DFT results

Task: estimate the r²SCAN+rVV10 result for FrH2I [Pmmn].
Answer: me*[100] 0.80 m₀, me*[001] 0.84 m₀ and electron effective mass me* along the b direction 0.85 m₀

Task: estimate the r2SCAN result for GaGeNi [R-3m].
Answer: Ni-3d N(EF) per eV per Ni atom 0.26, Ga-4s N(EF) per eV per Ga atom 0.058, Ga-4p N(EF) per eV per Ga atom 0.23, Ge-4s N(EF) per eV per Ge atom 0.054 and Ge-4p N(EF) per eV per Ge atom 0.29

Q: What does r2SCAN give for Ag3Ga5 [Imm2]?
A: The ρλ figure of merit along the worst transport axis is 14.8 ×10⁻¹⁶ Ω m².

Q: What does r2SCAN give for Sr2Ag3Zn4In [P-4m2]?
A: The bandwidth of hyperbolic dispersion is 0.00 eV and the ⟨ε2^inter⟩ (800–2500 nm) is 40.

Task: estimate the r2SCAN result for C6Cs2IrLiN6 [Fm-3m].
Answer: mean Bader charge on cesium atoms 0.93 e, mean Bader charge on lithium atoms 0.92 e, mean Bader charge on iridium atoms 1.09 e, mean Bader charge on carbon atoms 0.81 e and mean Bader charge on nitrogen atoms -1.45 e

Q: What does r²SCAN+rVV10 give for BaPd2Se4 [P21/m]?
A: The B0 is 46 GPa.

Q: What does r2SCAN give for SrCaNi10 [Pmmm]?
A: The size of the Ca NMR quadrupolar coupling CQ is 2.41 MHz and the highest NQR transition frequency for Ca is 0.517 MHz.

Task: estimate the r²SCAN+rVV10 result for Li2PbSe4Th [P2/m].
Answer: per-atom electron population of the occupied Se(4p) states 4.7 and centroid of the occupied Se 4p PDOS (E_VBM = 0) -2.26 eV

Task: estimate the r2SCAN result for Ge2InNi7 [I4/mmm].
Answer: interband ε2 at 0.5 eV 102, interband ε2 at 0.75 eV 59, interband ε2 at 1 eV 49, interband ε2 at 1.25 eV 35, interband ε2 at 1.5 eV 26 and interband ε2 at 2 eV 16

Task: estimate the r2SCAN result for AgNiS4 [P2/c].
Answer: Ag-4d N(EF) per eV per Ag atom 0.31, Ni-3d N(EF) per eV per Ni atom 1.17 and S-3p N(EF) per eV per S atom 0.63

Q: What does r²SCAN+rVV10 give for Bi2Pt2Sn [P21/m]?
A: The absorption cross section per particle volume (C_abs/V) for a small sphere immersed in water, 400 to 700 nm is 16 μm²/μm³ and the absorption cross section per particle volume (C_abs/V) for a small sphere immersed in water, 700 to 1350 nm is 4.6 μm²/μm³.

Task: estimate the r2SCAN result for PbTaTi2 [P4/mmm].
Answer: Ti-3d N(EF) per eV per Ti atom 0.80, Ta-5d N(EF) per eV per Ta atom 0.52, Pb-6s N(EF) per eV per Pb atom 0.010 and Pb-6p N(EF) per eV per Pb atom 0.19

Task: estimate the HSE06 result for Na2Co(AsO4)(CO3) [P21/m].
Answer: calculated smallest direct band-gap energy Eg,dir 4.11 eV and calculated band-gap energy (incl. SOC) 4.04 eV

Q: What does r2SCAN give for Al5CoMg [P4/mmm]?
A: The electronic DOS at the Fermi energy is 0.35 per eV per atom.

Q: What does r²SCAN+rVV10 give for PuRb2Te4Th [P2/m]?
A: The absolute local spin moment on Pu including SOC is 5.12 μ_B.

Task: estimate the r2SCAN result for AgIn3Mg3Pd2 [P-62m].
Answer: mean Mg Bader volume 6.5 Å^3, mean Pd Bader volume 27.7 Å^3, mean Ag Bader volume 23.4 Å^3 and mean In Bader volume 24.6 Å^3

Q: What does r2SCAN give for Cu2GeS2Te [Imm2]?
A: The centroid of the occupied Te 5s PDOS (E_VBM = 0) is -12.23 eV, the per-atom electron population of the occupied Te(5p) states is 4.3, the centroid of the occupied Te 5p PDOS (E_VBM = 0) is -3.89 eV, the per-atom electron population of the occupied S(3p) states is 4.8 and the centroid of the occupied S 3p PDOS (E_VBM = 0) is -4.53 eV.

Task: estimate the r2SCAN result for Co6Si2B [P-62m].
Answer: mean Co Bader volume 10.3 Å^3, mean Si Bader volume 10.7 Å^3 and mean B Bader volume 7.2 Å^3

Task: estimate the r2SCAN result for AlNi2ScY [Imm2].
Answer: bare conduction-electron plasma energy Ep 3.92 eV, minimum Drude plasma frequency over polarization directions 2.50 eV, energy of the lowest-lying plasmon 14.04 eV, quasi-static Q_LSPR (−ε1/ε2) at 633 nm 0.16, solar energy absorption of an opaque layer 40 % and luminous transmittance of a 10 nm thick film 28 %

Task: estimate the r2SCAN result for RhSe4Y5 [I4/mmm].
Answer: Y-4d N(EF) per eV per Y atom 0.67, Rh-4d N(EF) per eV per Rh atom 0.25 and Se-4p N(EF) per eV per Se atom 0.054

Task: estimate the r2SCAN result for CaCu4Si2 [I4/mcm].
Answer: wavelength of the dip in reflectivity 590 nm and R at the reflectance dip 40 %

Q: What does r2SCAN give for Pt2Zn2Zr [I4/mmm]?
A: The size of the Zn NMR quadrupolar coupling CQ is 9.84 MHz and the highest NQR transition frequency for Zn is 2.95 MHz.

Task: estimate the r²SCAN + spin-orbit coupling result for Br2Cl4Cs2Se [I4/mmm].
Answer: spin-orbit-induced spin splitting in the valence band 0.00 meV, valence-band spin-splitting constant 0.00 eV Å, spin-orbit-induced spin splitting in the conduction band 0.00 meV and spin-splitting coefficient αCB 0.00 eV Å

Q: What does r2SCAN give for Mg3Rh4Y [P4/mmm]?
A: The shear modulus μ is 58.9 GPa, the Young's modulus E is 152 GPa, the Poisson coefficient is 0.29, the density ρ is 7.42 g/cm^3, the B is 123 GPa and the universal elastic anisotropy index is 0.04.

Q: What does HSE06 give for Sr2CrO4 [P21/c]?
A: The calculated smallest direct band-gap energy Eg,dir is 3.69 eV.
Experimentally, Sr2CrO4 (I4/mmm) has a band gap of 0.3 eV (film, in-plane optical conductivity).

Task: estimate the HSE06 result for AlBaF6Na [Pna21].
Answer: calculated energy gap 9.48 eV

Q: What does r2SCAN give for NiPt5Sc4 [C2/m]?
A: The interband ε2 at 0.5 eV is 76, the interband ε2 at 0.75 eV is 47, the interband ε2 at 1 eV is 35, the interband ε2 at 1.25 eV is 28, the interband ε2 at 1.5 eV is 23 and the interband ε2 at 2 eV is 19.

Task: estimate the r²SCAN + spin-orbit coupling result for AlFeTa4 [P4/mcc].
Answer: magnetocrystalline anisotropy energy per unit volume -4.14 MJ/m³ and magneto-crystalline anisotropy energy E_MCA -2.6 meV per magnetic atom

Task: estimate the r2SCAN result for CuMn4S8 [F-43m].
Answer: interband ε2 at 0.5 eV 6.8, interband ε2 at 0.75 eV 9.8, interband ε2 at 1 eV 13, interband ε2 at 1.25 eV 14, interband ε2 at 1.5 eV 16 and interband ε2 at 2 eV 12

Q: What does r²SCAN+rVV10 give for Br4I2ThTl2 [C2/m]?
A: The ΔE_hull is 46 meV per atom, the atomisation energy per atom is 3.58 eV atom⁻¹, the density ρ is 5.89 g/cm^3 and the formation energy with SOC is -1.331 eV atom⁻¹.

Task: estimate the r²SCAN+rVV10 result for EuFI2 [P63/mmc].
Answer: density of states at the Fermi level with spin-orbit coupling 1.34 per eV per atom

Task: estimate the r²SCAN+rVV10 result for C10H14GeN6O4 [C2/c].
Answer: per-atom electron population of the occupied Ge(4s) states 0.8, centroid of the occupied Ge 4s PDOS (E_VBM = 0) -10.10 eV, per-atom electron population of the occupied Ge(4p) states 1.2, centroid of the occupied Ge 4p PDOS (E_VBM = 0) -7.39 eV, per-atom electron population of the occupied C(2p) states 2.7 and centroid of the occupied C 2p PDOS (E_VBM = 0) -4.67 eV